DFT-PBE predicts that the (0 1 0) surface plane of NiPdSi₂ (Pmn2₁) (10.7 Å film) has a DOS within ~0.2 eV of E_F of 0.364 states/eV per atom. hybrid DFT (HSE06) predicts that a neutral silicon self-interstitial in β-Si₃N₄ (P6₃/m) (28-atom cell) has a calculated largest energy gap near the Fermi level of 2.084 eV and a calculated electronic gap between occupied and empty levels of 1.908 eV. In experiments on undoped Si3N4 (amorphous), the band gap is 5.0 eV (298 K). HSE06@PBE predicts that a sheet of orthorhombic GeSe (3 layers) has an E_vac − E_VBM of 4.82 eV. Measurements on GeSe (orthorhombic (GeS-type, Pnma)) find an ionisation energy of 5.47 eV (photoemission). DFT (LDA) gives the (0 1 0) surface plane of nisbite (NiSb₂) (12.5 Å film) a work function of 4.69 eV. PET-OMat-S (machine-learned potential) predicts that NiPdGeSi (Pmc2₁) has an atomic volume of 14.4 Å³ per atom. DFT (r2SCAN) predicts that arsenic substituting for silicon (next to 1 Si) in Ba₅Si₃ (P4/ncc) (1 in 12) has a substitutional energy of -1.61 eV. DFT-PBEsol predicts that the neutral indium vacancy in InGaAsSb (R3m) (28-atom cell) has a total spin magnetic moment of the cell of 0.947 Bohr magnetons and a maximum site-projected spin moment of 0.454 Bohr magnetons. DFT-PBEsol predicts that the (10-10) surface of NiAl2 (P-3m1) (12.0 Å film) has a nearest-neighbor distance averaged over all atoms of 2.391 Å, a separation of the film's two opposite outermost atomic planes of 10.61 Å and a smallest interatomic separation of 2.378 Å. DFT (r2SCAN) gives the (1 1 0) surface plane of HgY (Pm3̄m) (7.8 Å film) a work function of 3.74 eV. HSE06@PBE gives Mg₃CaO₈ (R3̄) a calculated largest energy gap near the Fermi level of 5.621 eV and a calculated electronic gap between occupied and empty levels of 5.621 eV. DFT-PBE predicts that the (1 0 0) surface plane of Bi₂OSe₂ (P4/nmm) (8.1 Å film) has an E_vac − E_VBM of 5.21 eV. DFT (r2SCAN) predicts that Al₃In₅AsPSb₆ (Pm) has a calculated bandgap of 0.36 eV. HSE06@PBE gives the (010) surface of GaAlAs2 (Cm) (4.0 Å film) an E_vac − E_VBM of 6.05 eV. DFT-PBEsol predicts that selenium substituting for bromine in Cs₂IBr (P4/mmm) (1 in 8) has a total spin magnetic moment of the cell of 0.997 Bohr magnetons. DFT-PBE predicts that the (0 1 0) surface plane of Sn₂V (Fddd) (9.5 Å film) has an E_surf of 0.98 J m-2. DFT-PBE predicts that MoSiO4 (Cmmm) has an atomic volume of 9.6 Å³ per atom. DFT-PBEsol predicts that HfTi3O8 (Cmmm) (remark: doubtful: it includes the strain energy of another functional's geometry) has a ΔH_f of -3.17 eV atom⁻¹. optB86b-vdW gives a neutral tin self-interstitial in Sn₂NbS₄Se₂ (P3m1) (36-atom cell) a DOS within ~0.4 eV of E_F of 0.367 states/eV per atom. DFT-PBEsol gives TaLaBa₂O₆ (C2/m) a lattice parameter a of 10.44 Å, a b lattice parameter of 6.046 Å, a unit-cell parameter c of 6.132 Å, a density ρ of 7.237 g/cm3, a nearest-neighbor distance averaged over all atoms of 2.169 Å and a conventional-cell β of 125.1 °. DFT-PBE gives a (010) film of AlInN₂ (about 12 Å thick (on the ordered crystal's own axes)) an E_vac − E_VBM of 5.14 eV. MACE-MPA-0 (machine-learned potential) predicts that NiPdCo₂ (R3̄m) has a minimum optical phonon frequency ω_min at the Γ point (imaginary modes negative) of 46.23 1/cm. AM05 gives Ag (Fm3̄m) (remark: doubtful) a DOS within ~0.2 eV of E_F of 0.276 states/eV per atom. PBE+D3(BJ) predicts that lead substituting for sodium in InNaO₂ (R3̄m) (25% Pb) has a calculated largest energy gap near the Fermi level of 1.339 eV and a calculated electronic gap between occupied and empty levels of 0.000 eV. Experimentally, undoped InNaO2 (R-3m) has a band gap of 3.9 eV (powder). DFT-PBE gives a sheet of FeNiI4 a work function of 4.92 eV.